DFT results

Compound & Symmetry & System & Method & Remark & Result & experiment \\
\hline
Al2LaBaGe2 & No. 25 & - & PET-MAD-S 1.6 (machine-learned potential) & - & softest optical mode frequency at q = 0 (negative if unstable) 33.12 cm⁻¹ & - \\
AlInO3 & No. 140 & - & DFT-PBE & - & calculated direct band gap 0.913 eV & - \\
MnRhCd2 & Fm-3m & at 6 GPa & LDA (VWN) & - & total magnetic moment per atom 0.88 μB/atom & - \\
V5CN4 & No. 166 & -2% biaxial strain in the (11-20) plane & DFT-r2SCAN & - & D(E) averaged from about 0.2 eV below to about 0.2 eV above EF 0.677 states/eV per atom; energy relative to the unstrained structure 13.90 meV/atom; average of the two in-plane principal stresses (tension taken as positive) -12.85 GPa & - \\
Nb3HfO8 & No. 12 & - & LAK & - & D(E) averaged from about 0.4 eV below to about 0.4 eV above EF 0.515 states/eV per atom & - \\
L12 Pt3Ti & - & -1.2% biaxial strain in the (001) plane & DFT-r2SCAN & - & D(E) averaged from about 0.2 eV below to about 0.2 eV above EF 0.354 states/eV per atom; average electron speed at the Fermi level 2.950 10⁵ m/s; energy relative to the unstrained structure 5.230 meV/atom; average of the two in-plane principal stresses (tension taken as positive) -4.751 GPa & - \\
Zn2CdS2Te & No. 44 & - & MACE-MPA-0 (machine-learned potential) & without LO-TO splitting & top zone-centre optical mode 269 cm⁻¹ & - \\
NiTi & No. 51 & at 9 GPa & SCAN & - & mean atomic volume 12.6 Å³ per atom & NiTi (P21/m) at ambient pressure: volume = 13.68 Å³/atom (diffraction) \\
ordered Ca0.5Sr0.5TiO3 & No. 123 & - & mBJ & doubtful & hole effective mass (harmonic mean over directions) 1.356 m0 & - \\
Al3ScLa2O9 & No. 65 & - & WC & - & calculated bandgap energy 2.17 eV & - \\
CrAgSSe & No. 160 & +1.5% uniaxial strain along [0001] & DFT (LDA) & - & total magnetic moment per atom 0.75 μB/atom & - \\
Al2NP & No. 156 & - & PBE+D3(BJ) & - & mean atomic volume 14.8 Å³ per atom & - \\
Fe3CoB2 & No. 42 & - & DFT-PBEsol & doubtful: it includes the strain energy of another functional's geometry & formation energy per atom -0.37 eV per atom & - \\
Ti2GdNaO6 & No. 31 & - & PBE+U & - & mean atomic volume 11.5 Å³ per atom & - \\
ordered K0.5Na0.5Cl & No. 164 & -0.75% biaxial strain in the (0001) plane & GW (G₀W₀@PBE) & - & calculated direct band gap 7.817 eV & - \\
2H-CuInO2 & P63/mmc & - & DFT-PBEsol & - & mean atomic volume 13.7 Å³ per atom & CuInO2 (R-3m): volume = 13.60 Å³/atom (diffraction) \\
Ga2InSb3 & No. 44 & - & DFT-r2SCAN & - & mean atomic volume 30.9 Å³ per atom & - \\
ordered Cd0.5Zn0.5Te & No. 156 & +1.5% biaxial strain in the (0001) plane, other dimensions held & CHGNet 0.3.0 (machine-learned potential) & without LO-TO splitting & top zone-centre optical mode 126 cm⁻¹ & - \\
Ca2Mg4SbBi3 & Cm & - & GLLB-SC & - & hole effective mass (harmonic mean over directions) 0.183 m0 & - \\
ReSnTe4 & No. 187 & - & rev-vdW-DF2 & - & formation energy per atom 0.14 eV per atom & - \\
PdK2Br3Cl & No. 38 & - & optB88-vdW & - & calculated direct band gap 0.913 eV & - \\
Ba2LaCu3O7 & Pmmm & +1% uniaxial strain along [001] & PET-OMAD-S (machine-learned potential) & - & mean atomic volume 13.6 Å³ per atom & - \\
VTiCN & No. 160 & - & DFT-PBEsol & - & D(E) averaged from about 0.2 eV below to about 0.2 eV above EF 0.411 states/eV per atom; average electron speed at the Fermi level 4.368 10⁵ m/s; intraband plasma frequency ωp (isotropic average) 5.058 eV; intraband plasma frequency ωp (E ∥ ab) 5.453 eV; c-axis Drude plasma frequency 4.157 eV; orientation-averaged ρλ product 9.398 10⁻¹⁶ Ω m² & - \\
MgSrSe2 & No. 166 & +0.75% biaxial strain in the (0001) plane & PET-OMat-S+D3(BJ) (machine-learned potential) & - & energy relative to the unstrained structure 0.857 meV/atom; average of the two in-plane principal stresses (tension taken as positive) 0.731 GPa & - \\
ordered Mo0.5W0.5O3 & No. 123 & +1.5% biaxial strain in the (001) plane, other dimensions held & DFT-PBE & - & softest optical mode frequency at q = 0 (negative if unstable) -427.6 cm⁻¹ & - \\
Pb3Y & No. 221 & - & PET-MAD-S 1.6 (machine-learned potential) & - & softest optical mode frequency at q = 0 (negative if unstable) 58.78 cm⁻¹ & - \\
MnCdTe2 & No. 8 & - & DFT-PBEsol & doubtful & effective mass of electrons 1.62 m0 & - \\
Cu3Au-type Ir3Nb & - & - & DFT-PBE & - & D(E) averaged from about 0.2 eV below to about 0.2 eV above EF 0.401 states/eV per atom; average electron speed at the Fermi level 5.962 10⁵ m/s; polycrystalline shear modulus in the Voigt-Reuss-Hill approximation 203.8 GPa; VRH Young's modulus 503.6 GPa; elastic modulus C11 521.6 GPa; elastic modulus C12 214.6 GPa & - \\
wurtzite GaSb & P63mc & - & DFT-PBE & without LO-TO splitting & top zone-centre optical mode 213 cm⁻¹ & GaSb (zinc blende, F-43m): highest zone-centre phonon = 225.6 cm⁻¹ (Raman scattering) \\
ZrSnTe4 & - & sheet & WC+SOC & - & D(E) averaged from about 0.2 eV below to about 0.2 eV above EF 0.346 states/eV per atom & - \\
HfNbSe4 & P2/m & at 1 GPa & r2SCAN+D3(BJ) & - & D(E) averaged from about 0.2 eV below to about 0.2 eV above EF 0.400 states/eV per atom & - \\
Ta3NbO10 & Cm & -1.5% biaxial strain in the (100) plane & DFT-PBEsol & - & largest Nb–ligand distance in the first coordination shell 2.239 Å; strain component in the direction normal to (100) 1.899 % & - \\